Computed values

SevenNet-0 (machine-learned potential) gives MnCu<sub>2</sub> (Pnma, no. 62) (remark: doubtful: it relaxed to a cell whose proportions differ from the given one's by over 8%) a bulk modulus of 82 GPa.

HSEsol predicts that α-NaOH (-0.5% uniaxial strain along [100]) has a calculated band gap of 4.4 eV.

DFT-PBEsol predicts that ordered CdSe<sub>0.25</sub>Te<sub>0.75</sub> (P3m1, no. 156) (+2% biaxial strain in the (0001) plane, other dimensions held) has a calculated smallest direct gap of 0.301 eV.

DFT-r2SCAN predicts that SbNbC<sub>2</sub> (P6<sub>3</sub>mc, no. 186) has a formation energy of 0.6 eV/atom.

MACE-MPA-0 (machine-learned potential) predicts that MgCuGaAl<sub>3</sub>O<sub>8</sub> (R3m, no. 160) has an elastic constant C44 of 65.08 GPa.

PET-OMat-S (machine-learned potential) predicts that a two-dimensional (2D) nanosheet of Sb<sub>2</sub>SeTe<sub>2</sub> (+1.5% biaxial strain in its plane) has a lowest optical phonon at the zone centre (negative if imaginary) of 46.27 cm⁻¹.

PBE+D3(BJ) gives NbWS4 (Cm) (-2.4% biaxial strain in the (100) plane) a density of states within about 0.2 eV of the Fermi level of 0.474 states/eV per atom, an energy relative to the unstrained cell of 18.26 meV/atom and a mean in-plane stress, positive in tension of -6.902 GPa.

DFT-PBEsol gives Ta<sub>2</sub>WRu (P4/mmm, no. 123) a volume of 16 Å³/atom.

PBE+D3(BJ) gives rutile SnO2 (P42/mnm) (+2.25% shear strain between [100] and [001]) a calculated band gap of 0.2 eV. Measurements on unstrained SnO2 (P42/mnm) find a band gap of 3.6 eV (300 K, optical).

DFT-PBE gives IrCo<sub>3</sub>GeSi<sub>3</sub> (R3, no. 146) a formation energy of -0.5 eV/atom.

DFT-PBE predicts that ordered In<sub>0.5</sub>Ga<sub>0.5</sub>N (P3m1, no. 156) (at 4 GPa) has a lattice constant a of 3.360 Å, a lattice constant c of 5.511 Å, a density of 6.549 g/cm³, a mean distance to the nearest neighbour of 1.999 Å, a shortest distance from In to its first shell of neighbours of 2.105 Å and a longest distance from In to its first shell of neighbours of 2.172 Å.

DFT-PBE predicts that Cd<sub>3</sub>B<sub>2</sub>Ge<sub>3</sub>C<sub>2</sub> (P-6m2, no. 187) has a lattice constant a of 3.628 Å, a density of 6.239 g/cm³ and a mean distance to the nearest neighbour of 2.222 Å.